DFT results

DFT (PBEsol) run on rock-salt barium sulfide [Fm-3m], -1.6% biaxial strain in the (110) plane finished: arithmetic mean of the Voigt and Reuss shear moduli = 27.25 GPa, E_Hill = 69.34 GPa, energy difference ΔE with respect to the unstrained lattice = 5.015 meV atom⁻¹, avg. in-plane stress (+ = tension) = -1.480 GPa, polycrystalline Poisson's ratio ν (Hill average) = 0.272
PET-OMAD-S (machine-learned potential) run on rock-salt lithium hydride finished: arithmetic mean of the Voigt and Reuss shear moduli = 37.62 GPa, E_Hill = 84.56 GPa, second-order elastic constant C11 = 87.14 GPa, second-order elastic constant C12 = 12.63 GPa, second-order elastic constant C44 = 37.86 GPa, polycrystalline Poisson's ratio ν (Hill average) = 0.124 [lab value: shear modulus = 35 GPa (polycrystal, 298 K, 7Li isotope, ultrasound), Young's modulus = 78.1 GPa (polycrystal, 298 K, 6Li isotope, ultrasound), C11 = 65.31 GPa (single crystal, 298 K, natural Li isotopes, adiabatic), C12 = 14.76 GPa (single crystal, 298 K, natural Li isotopes, adiabatic), C44 = 46.37 GPa (B1, single crystal, 298 K), Poisson's ratio = 0.089 (polycrystal, 298 K, 7Li isotope, Voigt average of single-crystal constants, ultrasound)]
DFT (PBEsol) run on cubic boron nitride, -3% uniaxial strain along [110] finished: arithmetic mean of the Voigt and Reuss shear moduli = 403.5 GPa, E_Hill = 916.4 GPa, energy difference ΔE with respect to the unstrained lattice = 15.99 meV atom⁻¹, uniaxial stress (tension positive) = -29.68 GPa, polycrystalline Poisson's ratio ν (Hill average) = 0.136 [lab value: unstrained BN (cubic, F-43m): shear modulus = 405 GPa (polycrystal, 298 K), Young's modulus = 850 GPa (ceramic, 298 K), Poisson's ratio = 0.12 (polycrystal, 298 K)]
DFT (PBEsol) run on cubic PbF2 (lead(II) fluoride) [Fm-3m] finished: arithmetic mean of the Voigt and Reuss shear moduli = 24.18 GPa, E_Hill = 65.64 GPa, second-order elastic constant C11 = 113.0 GPa, second-order elastic constant C12 = 58.70 GPa, second-order elastic constant C44 = 22.37 GPa [lab value: shear modulus = 22.7 GPa (β), Young's modulus = 60.6 GPa (β), C11 = 88.8 GPa (fluorite, single crystal), C12 = 47.2 GPa (cubic, single crystal, 300 K), C44 = 20.84 GPa (single crystal, single-crystal elastic measurement)]